Calculated properties

PET-MAD-S 1.6 (machine-learned potential) gives ordered Zn0.5Cd0.5In2Se4 [No. 5] (+1% [001] uniaxial strain) a volume of 28 Å³ per atom.

PBE predicts that TaSbO5 [No. 107] has an effective mass of electrons of 0.89 m_0.

AM05 predicts that Sr2ZrMnO6 [No. 123] (remark: not the ground state) has a largest atomic spin magnetic moment of 2.655 μ_B.

PET-MAD-S 1.6 (machine-learned potential) gives MnRuP2 [No. 11] (-4.5% (100) biaxial strain) a total energy per atom referenced to zero strain of 64.88 meV/atom and an average in-plane normal stress (+ tensile, − compressive) of -20.94 GPa.

PBEsol predicts that Ca2SiO4 [No. 14] (-1.5% [100] uniaxial strain) has a longest Ca bond length in the first coordination shell of 2.601 angstrom and an average lateral strain of 0.517 %.

LDA gives RhPt2Pd2Au3 [No. 10] a density of states within about 0.2 eV of the Fermi energy of 1.327 states/eV per atom.

Stillinger-Weber (force field) gives CdZnSSe [P3m1] (remark: without LO-TO splitting) an ω_max(Γ) of 425 1/cm.

PBE predicts that chalcopyrite LiAlTe2 (in the unit cell of LiGaTe2) has a mean nearest-neighbor separation of 2.684 angstrom and a ⟨d_NN⟩ (Al site, 4-fold coordination) of 2.651 angstrom.

PBEsol predicts that GeSi2N4 [No. 6] (+1.5% (001) biaxial strain) has a longest Ge bond length in the first coordination shell of 1.846 angstrom and an out-of-plane strain ε_⊥ for the (001) orientation of -1.187 %.

PBEsol gives ordered Al0.5In0.5N [No. 156] (in the unit cell of AlGaN2) a lowest ω_opt(Γ) (< 0 if imaginary) of 112.9 1/cm, a mean electronic dielectric constant ε_∞ of 5.579 and a polarization-averaged long-wavelength refractive index of 2.362.

PBE+D3 gives ordered SnSSe0.5Te0.5 [No. 156] (+1% (0001) biaxial strain) a calculated band gap of 0.0 eV.

GW (G₀W₀@PBEsol) predicts that Ga2AlPAs2 [No. 119] (+1% (001) biaxial strain) has a calculated smallest direct gap of 1.701 eV.

PET-OMat-S (machine-learned potential) gives CsCl-type BeCo a volume of 9 Å³ per atom. As measured, it has a volume of 8.85 Å³/atom (diffraction).

SCAN predicts that YNbCoPd [No. 38] (6 GPa) has a density of states within about 0.2 eV of the Fermi energy of 0.688 states/eV per atom and a Fermi-surface average of v_F of 3.349 10⁵ m/s.

PBE predicts that ScPO4 [No. 82] (+0.8% (001) biaxial strain) has a total energy per atom referenced to zero strain of 0.469 meV/atom and an average in-plane normal stress (+ tensile, − compressive) of 0.421 GPa.

PBEsol predicts that ordered Ga0.5Al0.5P [No. 160] has a volume of 20 Å³ per atom.

PBEsol gives SrPbTi2O6 [No. 99] (P4mm configuration, 67% heteroatomic pairs) a volume of 12 Å³ per atom.

PET-OMat-S+D3(BJ) (machine-learned potential) gives α-Zn3P2 [No. 137] (-1% (001) biaxial strain) a total energy per atom referenced to zero strain of 1.242 meV/atom and an average in-plane normal stress (+ tensile, − compressive) of -1.129 GPa.

PBEsol gives NiSc [No. 221] (in the unit cell of NiTi) a density of states within about 0.2 eV of the Fermi energy of 0.571 states/eV per atom, a Fermi-surface average of v_F of 6.592 10⁵ m/s and a largest atomic spin magnetic moment of 0.000 μ_B.

PBEsol predicts that HfNbVTiO8 [No. 47] has a volume of 11 Å³ per atom.

PBEsol gives CdGa2Se4 [No. 82] (in the unit cell of CdGa2S4) a mean nearest-neighbor separation of 2.397 angstrom and a ⟨d_NN⟩ (Se site, 3-fold coordination) of 2.438 angstrom.

PBE+U predicts that MnNiF4 [Cmmm] (-2.4% uniaxial strain along [100]) has a largest atomic spin magnetic moment of 4.684 μ_B.

PET-OMat-S (machine-learned potential) predicts that PbSi7C4Ge4 [No. 156] (2.5 GPa) has a volume of 15 Å³ per atom.

PBEsol gives Ta5Si3 [P63/mcm] (on the lattice of V5Si3) a density of states within about 0.4 eV of the Fermi energy of 0.536 states/eV per atom.

HSE06@PBE predicts that Sn3S5Se [P3m1] (-3% uniaxial strain along [0001]) has a calculated band gap of 1.5 eV.

PBE predicts that ordered Sn0.1Si0.4Ge0.5 [No. 119] has a C33 of 116.7 GPa, a C44 of 57.93 GPa, an isotropic Poisson ratio (VRH) of 0.206, a calculated Vickers hardness (empirical relation) of 7.348 GPa, a speed of sound (longitudinal, polycrystalline) of 5.583 km s⁻¹ and an isotropic aggregate V_S of 3.395 km s⁻¹.

PBE gives a two-dimensional (2D) nanosheet of BN (uniaxial Δa/a_0 = +2.4% at fixed transverse dimensions, with a the shortest lattice vector) an electron affinity (EA) of 1.3 eV.

PBEsol gives ordered Cd0.25Zn0.75Se0.5Te0.5 [No. 6] (-1.2% (001) biaxial strain) a volume of 26 Å³ per atom.

SevenNet-l3i5 (machine-learned potential) gives CaCuO2 [No. 123] a volume of 12 Å³ per atom.

SevenNet-l3i5 (machine-learned potential) gives AgAlSTe [No. 160] a volume of 21 Å³ per atom.

LDA predicts that HInO2 [No. 58] has a mass per unit volume of 6.403 g/cm^3, a mean nearest-neighbor separation of 1.451 angstrom, a lattice parameter a of 4.491 angstrom, a lattice constant b of 5.237 angstrom, a c of 3.260 angstrom and a minimum distance from In to any other atom of 2.167 angstrom. In the lab, HInO2 (Pmn21) shows a density of 6.25 g/cm³ (X-ray density).

PET-OMAD-S (machine-learned potential) predicts that ordered Mg0.6Cd0.4O [No. 139] (+1.2% (100) biaxial strain) has a total energy per atom referenced to zero strain of 2.785 meV/atom and an average in-plane normal stress (+ tensile, − compressive) of 3.303 GPa.